First-principles data

Formula, Symmetry, System, Theory, Average volume per atom [Å³ per atom], experimental value
Ba2Co3IrAs4, C222, -, PET-OMat-S (machine-learned potential), 20, -
FeB-type zirconium monogermanide, -, -, r²SCAN, 19, -
ScNi4Ga, F-43m, -, SCAN, 12, -
Cs3SO4Br, P-43m, -, HSE, 31, -
MoSrBa2O6, Fm-3m, -, WC, 16, -
Sn3GeS2Se6, P3m1, +1.6% biaxial strain in the (0001) plane, HSE06+D3(BJ), 23, -
Mg2NiPd, Fm-3m, -, HSE, 15, -
xenon (Xe), P63/mmc, under 3 GPa pressure, rVV10, 43, -
AlCu2Pt, P4/mmm, -, MS-B86bl, 13, -
BeAg2PbTe4, I-42m, -, GGA-PBEsol, 30, -
ferruccite (sodium tetrafluoroborate), Cmcm, under 3 GPa pressure, PBE0, 11, NaBF4 (Cmcm) at ambient pressure: volume = 12.11 Å³/atom (diffraction)
cadmium selenide (CdSe), R3m, -, r2SCAN+rVV10, 29, CdSe (P63mc): volume = 28.05 Å³/atom (diffraction)